{"formula": "MnGaSi", "sg": "#139", "case": "(001) biaxial strain, ε = +2%", "xc": "HISS", "volume [Å3/atom]": 13.3}
{"formula": "Ti3Pb", "sg": "#63", "xc": "HSE", "volume [Å3/atom]": 18.2}
{"formula": "MgCdHg3S5", "sg": "#160", "xc": "PBEsol+D3(BJ)", "volume [Å3/atom]": 24.2}
{"formula": "SrLi2GeS2Se2", "sg": "#5", "xc": "GGA-PBEsol", "volume [Å3/atom]": 21.9}
{"formula": "BaAl2Se2Te2", "sg": "#66", "xc": "vdW-DF3-opt1", "volume [Å3/atom]": 31.6}
{"formula": "Na2AgAuTe2", "sg": "#187", "xc": "r²SCAN", "volume [Å3/atom]": 26.6}
{"formula": "Cd2Pb2SSe3", "sg": "P3m1", "xc": "DFT-LDA", "volume [Å3/atom]": 30.3}
{"formula": "TaWTi", "sg": "#38", "xc": "EAM (force field)", "volume [Å3/atom]": 17.1}
{"formula": "Mg2AgGaTe4", "sg": "#121", "case": "uniaxial strain ∥ [001]: +3%", "xc": "TM", "volume [Å3/atom]": 31.7}
{"formula": "TiAs", "sg": "P-6m2", "case": "-1% biaxial strain in the (0001) plane", "xc": "TPSS", "volume [Å3/atom]": 17.3}
{"formula": "Ga3NAs2", "sg": "#156", "case": "(10-10) biaxial strain, ε = +2.4%", "xc": "DFT-LDA", "volume [Å3/atom]": 18.9}
{"formula": "In2AlSb3", "sg": "#36", "xc": "PET-OMAD-S (machine-learned potential)", "volume [Å3/atom]": 32.6}
{"formula": "SnMo2S5Se", "sg": "Cm", "case": "-2% biaxial strain in the (001) plane", "xc": "rVV10", "volume [Å3/atom]": 20.7}
{"formula": "Mg4S2SeTe", "sg": "#38", "xc": "r²SCAN+SOC", "volume [Å3/atom]": 26.1}
{"formula": "Ca3S2Se", "sg": "P-3m1", "xc": "GGA-PBEsol", "volume [Å3/atom]": 23.4}
{"formula": "BaTaRuAs2", "sg": "#119", "xc": "SevenNet-0 (machine-learned potential)", "volume [Å3/atom]": 22.6}
{"formula": "MgZr3", "sg": "#139", "xc": "HSE", "volume [Å3/atom]": 22.5}
{"formula": "Mg3Cd3Zn2O8", "sg": "#99", "xc": "MACE-MPA-0 (machine-learned potential)", "volume [Å3/atom]": 11.5}
{"formula": "Hf2TiO6", "sg": "C2/m", "xc": "LDA+U", "volume [Å3/atom]": 13.2}
{"formula": "HfCuNiAl", "sg": "#216", "xc": "SevenNet-l3i5 (machine-learned potential)", "volume [Å3/atom]": 14.4}
{"formula": "Pb5S2SeTe2", "sg": "#12", "xc": "r²SCAN", "volume [Å3/atom]": 30.3}
{"formula": "Rb2Mg2SbBi", "sg": "P4mm", "xc": "optPBE-vdW", "volume [Å3/atom]": 35.5}
{"formula": "Y6ZnHg3In2", "sg": "#107", "xc": "PET-OMat-S (machine-learned potential)", "volume [Å3/atom]": 25.7}
{"formula": "beta-Ga2Se3", "sg": "#9", "case": "(001) biaxial strain, ε = -0.8%", "xc": "r²SCAN+rVV10", "volume [Å3/atom]": 24.2, "observed": "unstrained Ga2Se3 (Cc): volume 24.56 Å³/atom (diffraction)"}
{"formula": "Mg2Sc2MoWO8", "sg": "C2/m", "case": "at 15 GPa", "xc": "r²SCAN", "remark": "not the ground state", "volume [Å3/atom]": 10.8}
{"formula": "ScInSe2", "sg": "R-3m", "xc": "DFT-LDA", "volume [Å3/atom]": 23.5}
{"formula": "Mg2C3", "sg": "#12", "case": "(100) biaxial strain, ε = +3%", "xc": "HSE", "volume [Å3/atom]": 11.1}
{"formula": "AgAuIn2Bi2", "sg": "#22", "xc": "r²SCAN", "volume [Å3/atom]": 25.0}
{"formula": "RbNaCdF6", "sg": "P312", "xc": "r²SCAN", "volume [Å3/atom]": 19.0}
{"formula": "CaPt3P", "sg": "#99", "xc": "PET-MAD-S 1.6 (machine-learned potential)", "volume [Å3/atom]": 17.5}
{"formula": "CaF2", "sg": "Fm-3m", "case": "+1% uniaxial strain along [110]", "xc": "SevenNet-l3i5 (machine-learned potential)", "volume [Å3/atom]": 14.0, "observed": "unstrained CaF2 (Fm-3m): volume 13.59 Å³/atom (diffraction)"}
{"formula": "BaPdO3", "sg": "P63mc", "xc": "optB88-vdW", "volume [Å3/atom]": 15.1}